{"formula": "Cu12InGaSn2", "sg": "P-6m2, no. 187", "xc": "hybrid DFT (HSE06)", "remark": "doubtful: it includes the strain energy of another functional's geometry", "E_form [eV/atom]": -0.1}
{"formula": "Ti2MoWGe4Si4", "sg": "C222, no. 21", "xc": "hybrid DFT (HSE06)", "E_form [eV/atom]": -0.3}
{"formula": "Au2In", "sg": "Cmc21", "xc": "DFT (r2SCAN)", "remark": "doubtful: it includes the strain energy of another functional's geometry", "E_form [eV/atom]": -0.2}
{"formula": "PbFe2HfO6", "sg": "Amm2", "xc": "DFT-PBEsol", "remark": "not the ground state", "E_form [eV/atom]": -1.7}
{"formula": "PbSnTe2", "sg": "R3m, no. 160", "xc": "vdW-DF2", "remark": "doubtful: it includes the strain energy of another functional's geometry", "E_form [eV/atom]": -0.3}
{"formula": "Sn2STe", "sg": "Pmc21, no. 26", "xc": "DFT-PBEsol", "E_form [eV/atom]": -0.3}
{"formula": "M'-type lutetium orthotantalate", "xc": "DFT (r2SCAN)", "E_form [eV/atom]": -3.6}
{"formula": "TiVC", "sg": "I-4m2, no. 119", "xc": "r2SCAN+rVV10", "E_form [eV/atom]": -0.6}
{"formula": "VHf2TaC4", "sg": "R-3m, no. 166", "xc": "PET-OMAD-S (machine-learned potential)", "E_form [eV/atom]": -0.8}
{"formula": "BiSbSi3S9", "sg": "P63", "xc": "LAK", "remark": "doubtful: it includes the strain energy of another functional's geometry", "E_form [eV/atom]": -0.5}
{"formula": "PdCuGa", "sg": "I4mm", "xc": "PET-MAD-S 1.6 (machine-learned potential)", "E_form [eV/atom]": -0.4}
{"formula": "SrZnSn2", "sg": "P21/m, no. 11", "xc": "WC", "E_form [eV/atom]": -0.4}
{"formula": "Hf2TaSe6", "sg": "R-3, no. 148", "xc": "r2SCAN+D3(BJ)", "E_form [eV/atom]": -1.3}
{"formula": "MgAl2Se4", "sg": "R-3m, no. 166", "xc": "MACE-MPA-0+D3(BJ) (machine-learned potential)", "E_form [eV/atom]": -1.0}
{"formula": "Sc12Ir2TeSe3", "sg": "P-6, no. 174", "xc": "DFT (r2SCAN)", "E_form [eV/atom]": -1.0}
{"formula": "PdNiGe", "sg": "P-62m, no. 189", "xc": "DFT-PBEsol", "E_form [eV/atom]": -0.5}
{"formula": "La2SbTe3", "sg": "P4/nmm, no. 129", "xc": "DFT (LDA)", "remark": "doubtful: it includes the strain energy of another functional's geometry", "E_form [eV/atom]": -1.4}
{"formula": "RbLiH2Cl4", "sg": "I222, no. 23", "xc": "DFT (r2SCAN)", "E_form [eV/atom]": -1.4}
{"formula": "RhNi4", "sg": "I4/m, no. 87", "xc": "DFT-PBEsol", "E_form [eV/atom]": 0.0}
{"formula": "X2-yttrium monosilicate", "xc": "DFT (r2SCAN)", "E_form [eV/atom]": -3.7, "measured": "formation enthalpy -2868 kJ/mol (high-temperature drop solution calorimetry)"}
{"formula": "Ni2AgCu5", "sg": "Pmm2", "xc": "r2SCAN+rVV10", "remark": "doubtful: it includes the strain energy of another functional's geometry", "E_form [eV/atom]": 0.1}
{"formula": "Ag6Cu", "sg": "Immm, no. 71", "xc": "r2SCAN+SOC", "remark": "doubtful: it includes the strain energy of another functional's geometry", "E_form [eV/atom]": 0.1}
{"formula": "LiSrBi", "sg": "P4/nmm, no. 129", "xc": "PBEsol+D3", "remark": "doubtful: it includes the strain energy of another functional's geometry", "E_form [eV/atom]": -0.9}
{"formula": "GdYNb2O8", "sg": "I-4m2, no. 119", "xc": "DFT (r2SCAN)", "E_form [eV/atom]": -3.4}
{"formula": "In4Ga3As4Sb3", "sg": "R3m", "xc": "PET-OMat-S+D3(BJ) (machine-learned potential)", "E_form [eV/atom]": -0.1}
{"formula": "NbCoGe", "sg": "Pnma, no. 62", "xc": "DFT-PBEsol", "E_form [eV/atom]": -0.6}
{"formula": "Cu6BiAsTe8", "sg": "Amm2, no. 38", "xc": "DFT-PBEsol", "E_form [eV/atom]": 0.0}
{"formula": "Sr4Ag2Cu2Bi3As", "sg": "Imm2, no. 44", "xc": "DFT-PBEsol", "E_form [eV/atom]": -0.6}
{"formula": "Cu2CoGeO5", "sg": "C2/m, no. 12", "xc": "optB88-vdW", "remark": "doubtful: it includes the strain energy of another functional's geometry", "E_form [eV/atom]": -1.0}
{"formula": "CsLiCd3O4", "sg": "Cm", "xc": "DFT-PBEsol", "E_form [eV/atom]": -1.2}
{"formula": "Sc4S5Se", "sg": "C2/m, no. 12", "xc": "hybrid DFT (HSE06)", "E_form [eV/atom]": -2.0}
{"formula": "La3NPBi", "sg": "P21/m", "xc": "DFT-PBEsol", "E_form [eV/atom]": -1.3}